Simulation summary

[DFT-PBEsol] monoclinic LN (C2/m), uniaxially strained by +0.8% along [100]: lattice constant a = 5.059 Å, lattice constant b = 9.589 Å, lattice constant c = 5.041 Å, density = 4.108 g/cm³, mean distance to the nearest neighbour = 1.970 Å, shortest distance from Li to its first shell of neighbours = 2.038 Å; vs experimental value: unstrained LiNbO3 (trigonal, R3c): density 4.64 g/cm³ (X-ray density)
[DFT-r2SCAN] orthorhombic ferric vanadate (Cmcm): largest spin moment on one atom = 4.120 μB; vs experimental value: FeVO4 (P-1): ordered moment 4.51 μB (for Fe, the largest of three sites, along the ellipse's major axis, at 2 K, by neutron diffraction)
[DFT-HSE06] antimony sulfide, 2D form, ε_biax = -0.5% in plane: ionization energy = 5.98 eV
[DFT-HSE06] titanium dibromide, 2D form, ε_xx = +2.4%, other strain components zero, x ∥ shortest lattice vector: electron affinity = 4.22 eV
[DFT (LDA)] TiRu3O8 (C2/m), -1% uniaxial strain along [001]: volume = 10.1 Å³/atom
[rigid-ion Morse (force field)] Ba2CaTi3O9 (Amm2) (remark: doubtful): shear modulus (Hill average) = 88.72 GPa, Young's modulus (Hill average) = 226.0 GPa, Poisson's ratio (Hill average) = 0.274, longitudinal speed of sound in a polycrystal = 7.262 km/s, transverse speed of sound in a polycrystal = 4.054 km/s, elastic Debye temperature = 581.3 K
[DFT-PBEsol] NaBiS2 (R-3m), +1.6% biaxial strain in the (0001) plane, other dimensions held: theoretical band gap = 1.29 eV; vs experimental value: NaBiS2 (alloy, Fm-3m): band gap 1.4 eV (nanostructure, optical absorption)
[DFT-PBE] cristobalite-like boron arsenate: energy of formation = -1.67 eV/atom
[DFT-r2SCAN] 2H-copper indium oxide (P63/mmc): lowest optical phonon at the zone centre (negative if imaginary) = 37.33 cm⁻¹
[rigid-ion Morse (force field)] orthorhombic Si2GeO6 (C222), uniaxially strained by +0.8% along [100]: volume = 14.9 Å³/atom
[PBE+D3(BJ)] Be2PI (P3m1), on the lattice of Be2AsI: bulk modulus = 28 GPa
[DFT-PBE] Cd2ZnCl6, 2D form: ionization energy = 7.93 eV
[DFT-PBEsol] Fe3ZnC (Pm-3m): volume = 10.5 Å³/atom
[PET-MAD-S 1.6 (machine-learned potential)] rhombohedral ordered Ge0.5Si2.5N4 (R-3m): volume = 8.5 Å³/atom
[DFT (LDA)] trigonal Ga2AlP3 (P3m1), uniaxially strained by -1.2% along [1-100]: theoretical band gap = 1.36 eV
[DFT-PBE] trigonal In2AlP3 (P3m1), -1% equibiaxial strain in (11-20): lowest optical phonon at the zone centre (negative if imaginary) = 48.60 cm⁻¹